{"formula": "akimotoite (MgSiO3)", "sg": "R-3, No. 148", "xc": "PBE+D3", "lattice parameter a [angstrom]": 4.751, "unit cell dimension c [angstrom]": 13.587, "measured": "a = 4.746, c = 13.511 Å (akimotoite (ilmenite type), 298 K, X-ray diffraction)"}
{"formula": "delta-PbCsI3", "sg": "Pnma, No. 62", "xc": "hybrid DFT (HSE06)", "lattice parameter a [angstrom]": 10.695, "lattice constant b [angstrom]": 4.850, "unit cell dimension c [angstrom]": 18.163, "measured": "a = 8.864, b = 12.484, c = 8.578 Å (295 K, diffraction, on the paper's own axes)"}
{"formula": "NiSO4", "sg": "Cmcm", "xc": "hybrid DFT (HSE06)", "lattice parameter a [angstrom]": 5.158, "lattice constant b [angstrom]": 7.897, "unit cell dimension c [angstrom]": 6.388, "measured": "a = 5.155, b = 7.842, c = 6.338 Å (diffraction, on the paper's own axes)"}
{"formula": "A15 Mo3Si", "sg": "Pm-3n, No. 223", "xc": "DFT-PBE", "lattice parameter a [angstrom]": 4.906, "measured": "a = 4.89 Å"}